Computed values

In7AlN8 in P3m1 was studied in PET-OMat-S (machine-learned potential), where its volume equals 15.4 Å³/atom. Within r²SCAN-L, Ti4GeC2P in P-6m2 is found to have a volume of 13.0 Å³/atom. NiWO4 in P2/c (+1.5% biaxial strain in the (010) plane) was studied in r²SCAN (remark: not the ground state), where its volume equals 10.8 Å³/atom. Measurements on unstrained NiWO4 (P2/c) find a volume of 10.65 Å³/atom (diffraction). Within vdW-DF-cx, HgScAu2Si2 in #187 is found to have a volume of 18.1 Å³/atom. Within LDA, Ga2TaAsO8 in #65 (-3.6% biaxial strain parallel to (010)) is found to have a volume of 9.5 Å³/atom. Within r²SCAN, alpha-germanium(II) telluride (uniaxially strained by +3% along [11-20]) is found to have a volume of 28.2 Å³/atom. Measurements on unstrained GeTe (Fm-3m) find a volume of 27.27 Å³/atom (diffraction). Within PET-OMat-S (machine-learned potential), BaSrI2Br2 in #31 is found to have a volume of 36.7 Å³/atom. Zr2Co in #140 was studied in EAM (force field) (remark: doubtful: it relaxed to a cell whose proportions differ from the given one's by over 8%), where its volume equals 18.2 Å³/atom. Measurements on Zr2Co (I4/mcm) find a volume of 18.62 Å³/atom (diffraction). Within GFN1-xTB (tight binding), rock-salt indium monophosphide in #225 is found to have a volume of 20.1 Å³/atom. Experiment gives InP (F-43m) a volume of 25.41 Å³/atom (diffraction). Within SCAN+rVV10, HfZrTiS6 in #146 is found to have a volume of 21.5 Å³/atom. BaO (baria) in #136 was studied in r²SCAN, where its volume equals 27.1 Å³/atom. Ta4CN in #164 was studied in HSE06, where its volume equals 13.5 Å³/atom. Within SevenNet-l3i5 (machine-learned potential), Cd2AlBiO6 in #146 is found to have a volume of 12.3 Å³/atom. In3Te4 in R-3m (-0.75% uniaxial strain along [1-100]) was studied in LDA, where its volume equals 29.5 Å³/atom. Sr6AlFeO2 in #225 (uniaxially strained by -1% along [111]) was studied in MACE-MPA-0 (machine-learned potential), where its volume equals 28.1 Å³/atom. GaSb in Fm-3m was studied in LDA, where its volume equals 22.5 Å³/atom. CaHgZn2Te4 in I-4 was studied in r²SCAN, where its volume equals 33.8 Å³/atom. Mg2HfZr3In6 in #107 (at a pressure of 1.5 GPa) was studied in PBEsol, where its volume equals 21.0 Å³/atom. GaAl4N2Sb3 in I-4m2 was studied in r²SCAN+SOC, where its volume equals 19.5 Å³/atom. Cr7Ir in #139 was studied in r²SCAN (remark: doubtful), where its volume equals 13.3 Å³/atom. Within PBEsol, Cs2Na3LiP2 in #6 is found to have a volume of 29.4 Å³/atom. Within PBEsol, In7AlN4P4 in #156 is found to have a volume of 19.4 Å³/atom. Within rVV10, GeGaSbSe in #156 is found to have a volume of 28.1 Å³/atom. Within r²SCAN, NbRuCuAl in F-43m is found to have a volume of 14.4 Å³/atom. Within PBEsol, CaAlGa3 in #119 is found to have a volume of 19.6 Å³/atom. Ga5Al3Sb4As4 in #38 was studied in r²SCAN, where its volume equals 25.9 Å³/atom. CaHgSe2 in #166 was studied in PET-OMat-S+D3(BJ) (machine-learned potential), where its volume equals 24.6 Å³/atom. FeCu4In in #216 was studied in r²SCAN (remark: not the ground state), where its volume equals 13.5 Å³/atom. Within HSE12s, KBiF4 in #141 is found to have a volume of 16.2 Å³/atom. Au2Al2SeS3 in #5 was studied in HISS, where its volume equals 21.5 Å³/atom. Within HSE06, LuAgOSe in #129 is found to have a volume of 17.9 Å³/atom. Within vdW-DF3-opt1, beta-stannous telluride (uniaxially strained by -1.5% along [001]) is found to have a volume of 31.1 Å³/atom. In experiments on unstrained SnTe (Fm-3m), the volume is 31.55 Å³/atom (diffraction).